DFT (r2SCAN) gives a Si substitutional on As (site 5 of 6) in In2AlAs3 [#156] (1/24 substitution) (remark: doubtful: the moment doesn't fit the electron count, so bands are partly filled on this k-mesh) a theoretical widest DOS gap near the Fermi level E_F of 0.376 eV and a theoretical electronic gap between occupied and empty levels of 0.000 eV.
hybrid DFT (HSE06) gives a neutral Si-on-Ge antisite defect in SnGeSiN4 [#11] (28-atom host supercell) a theoretical widest DOS gap near the Fermi level E_F of 3.376 eV and a theoretical electronic gap between occupied and empty levels of 3.376 eV.
hybrid DFT (HSE06) gives a 2D sheet of Sb2Te3 a theoretical widest DOS gap near the Fermi level E_F of 1.076 eV and a theoretical electronic gap between occupied and empty levels of 1.076 eV.
r2SCAN+rVV10 gives MoSeTe [#51] a theoretical widest DOS gap near the Fermi level E_F of 0.689 eV and a theoretical electronic gap between occupied and empty levels of 0.689 eV.
DFT (r2SCAN) gives a Hg substitutional on B in BPS4 [#82] (1/5 substitution) a theoretical widest DOS gap near the Fermi level E_F of 2.694 eV and a theoretical electronic gap between occupied and empty levels of 0.000 eV. When undoped BPS4 (alloy, Ibam) is measured, the band gap is 3.3 eV (UV-vis-NIR spectroscopy).
PBE0@PBE predicts that demicheleite-(I) (BiSI) has a theoretical widest DOS gap near the Fermi level E_F of 3.215 eV and a theoretical electronic gap between occupied and empty levels of 3.215 eV. In experiments on it, the optical gap is 1.64 eV (optical absorption).
DFT (r2SCAN) predicts that a N substitutional on O (site 3 of 4) in GeSi3O8 [#10] (1/32 substitution) has a theoretical widest DOS gap near the Fermi level E_F of 2.474 eV and a theoretical electronic gap between occupied and empty levels of 1.756 eV.
DFT-PBE gives SiC [#38] (at a (001) biaxial strain of +3%, indices referred to the ordered structure's axes) a theoretical widest DOS gap near the Fermi level E_F of 0.524 eV and a theoretical electronic gap between occupied and empty levels of 0.524 eV. When unstrained SiC (8H, P63mc) is measured, the band gap is 2.86 eV (indirect, exciton gap).